Calculated properties

Compound & Symmetry & Case & Functional & Remark & Result & experimental value \\
\hline
Y3FeNi2 & P4/mmm & - & MACE-MPA-0 (machine-learned potential) & - & elastic constant C44 26.06 GPa; Poisson's ratio (Hill average) 0.301; longitudinal speed of sound in a polycrystal 4.203 km/s; transverse speed of sound in a polycrystal 2.244 km/s; elastic Debye temperature 276.8 K & - \\
Zn₃Pd₃ScMg₅ & Imm2 & - & GGA-PBEsol & - & density of states within about 0.4 eV of the Fermi level 0.399 states/eV per atom; energy of mixing from Sc2PdZn and Mg2PdZn in the Fm-3m structure 2.965 meV/atom & - \\
ordered HfAs₀.₅P₀.₅ & R3m & - & r²SCAN & - & density of states within about 0.2 eV of the Fermi level 0.130 states/eV per atom & - \\
InLaCN₂O₂ & P3m1 & - & SevenNet-l3i5 (machine-learned potential) & doubtful: the cell is unstable against strain in DFT & elastic constant C11 107.2 GPa; elastic constant C12 124.8 GPa; elastic constant C13 84.99 GPa; elastic constant C33 170.4 GPa; elastic constant C44 18.27 GPa & - \\
PdPt₆Ti & P4/mmm & biaxially strained by -1% in the (001) plane & GGA-PBEsol & - & density of states within about 0.2 eV of the Fermi level 0.894 states/eV per atom; energy relative to the unstrained cell 3.058 meV/atom; mean in-plane stress, positive in tension -3.457 GPa & - \\
TlPt₅ & Cmmm & - & r2SCAN+rVV10 & - & density of states within about 0.2 eV of the Fermi level 0.928 states/eV per atom & - \\
Ga₃Cu₂Ta & P4/mmm & - & MS2 & - & density of states within about 0.2 eV of the Fermi level 0.417 states/eV per atom & - \\
ZnCo₄Hf₃ & R-3m & - & MACE-MPA-0 (machine-learned potential) & - & elastic constant C44 46.14 GPa; Poisson's ratio (Hill average) 0.341; longitudinal speed of sound in a polycrystal 4.474 km/s; transverse speed of sound in a polycrystal 2.199 km/s; elastic Debye temperature 301.0 K & - \\
Sn₃Se₂Te & P2₁/m & - & BEEF-vdW & - & calculated band gap 0.0 eV & - \\
Ir₂MoTa & Cmmm & - & GGA-PBEsol & - & bulk modulus 321 GPa & - \\
ordered Al₀.₂₅In₀.₇₅ & P6₃/mmc & - & rev-vdW-DF2 & doubtful: it includes the strain energy of another functional's geometry & formation energy 0.1 eV/atom & - \\
PtPdSr₆Ba₄ & C2/m & - & r2SCAN+SOC & doubtful: it includes the strain energy of another functional's geometry & energy of mixing from Ba2Sr3Pd and Ba2Sr3Pt in the Immm structure -1.164 meV/atom & - \\
Nb₂Ta₂CN & P-3m1 & - & GGA-PBEsol & - & bulk modulus 262 GPa & - \\
Cs4BeBi2 & R-3m & - & r²SCAN & without LO-TO splitting & highest zone-center phonon frequency 653 cm-1 & - \\
TiTeHI & R3m & - & LDA & - & volume 19 Å³/atom & - \\
ferroelectric LiTaO3 & R3c & +4.5% biaxial strain in the (0001) plane, other dimensions held & PET-OMat-S+D3(BJ) (machine-learned potential) & - & energy relative to the unstrained cell 33.49 meV/atom; mean in-plane stress, positive in tension 9.774 GPa & - \\
RbHgBiBr5Cl & P1 & - & LAK & doubtful: it includes the strain energy of another functional's geometry & formation energy -1.1 eV/atom & - \\
TiTaMo2 & Fm-3m & - & GGA-PBEsol & - & volume 16 Å³/atom & - \\
NbCsCl₆ & R-3 & at p = 4 GPa & HSE & - & lattice constant a 9.073 Å; lattice constant c 8.508 Å; density 3.601 g/cm³; mean distance to the nearest neighbour 2.478 Å; shortest distance from Nb to its first shell of neighbours 2.337 Å; longest distance from Nb to its first shell of neighbours 2.337 Å & - \\
AlAsSiS & P3m1 & - & GAM & - & mean electron effective mass 0.56 m_e & - \\
Ag₃Pt & Pm-3m & - & rev-vdW-DF2 & without LO-TO splitting & highest zone-center phonon frequency 179 cm-1 & - \\
AlZn₃Cd₂ & R-3m & - & PET-MAD-S 1.6 (machine-learned potential) & - & volume 17 Å³/atom & - \\
SnPb₂MgS₄ & P2/m & +2.4% strain along [100], no Poisson relaxation & HISS & - & calculated band gap 0.4 eV & - \\
RuMoTaV & P4mm & - & HSE & - & density of states within about 0.2 eV of the Fermi level 0.247 states/eV per atom; mean Fermi velocity 4.594 10⁵ m/s & - \\
PtLaSbO₆ & P312 & - & r2SCAN+D3(BJ)-ATM & doubtful: it includes the strain energy of another functional's geometry & formation energy -2.0 eV/atom & - \\
Ta₂LuLaO₈ & C2 & - & GGA-PBEsol & - & formation energy -3.3 eV/atom & - \\
AlAs & - & under uniaxial strain of +1.5% in the [110] direction & optB88-vdW & - & energy relative to the unstrained cell 1.669 meV/atom; uniaxial stress, positive in tension 1.536 GPa & - \\
ZrGe2S5Te & Cm & - & vdW-DF3-opt1 & doubtful & mean electron effective mass 0.40 m_e & - \\
Ga₃WTi₄ & P4/mmm & - & HSE & - & density of states within about 0.2 eV of the Fermi level 0.337 states/eV per atom & - \\
wurtzite InP & P6₃mc & biaxially strained by -2.4% in the (11-20) plane & WC & - & calculated smallest direct gap 0.710 eV & InP (P63mc): band gap 1.42 eV (nanostructure, 300 K, photoluminescence) \\
In₇NAs₆ & R3m & - & SevenNet-l3i5 (machine-learned potential) & without LO-TO splitting & highest zone-center phonon frequency 463 cm-1 & - \\
BiScCd₂O₆ & R3 & - & HSE & - & density 7.421 g/cm³; mean distance to the nearest neighbour 2.102 Å; lattice constant a 5.564 Å; lattice constant c 14.39 Å; mean distance from the Sc site to its 6 nearest neighbours 2.123 Å & - \\